Simulation summary

OFR2 predicts that Ni (-1.5% uniaxial deformation along [111]) has a volume of 10.3 Å³/atom. In experiments on unstrained Ni (Fm-3m), the volume is 10.94 Å³/atom (293 K, diffraction).

CHGNet 0.3.0 (machine-learned potential) predicts that CdAg3 (P63/mmc) has a volume of 18.7 Å³/atom.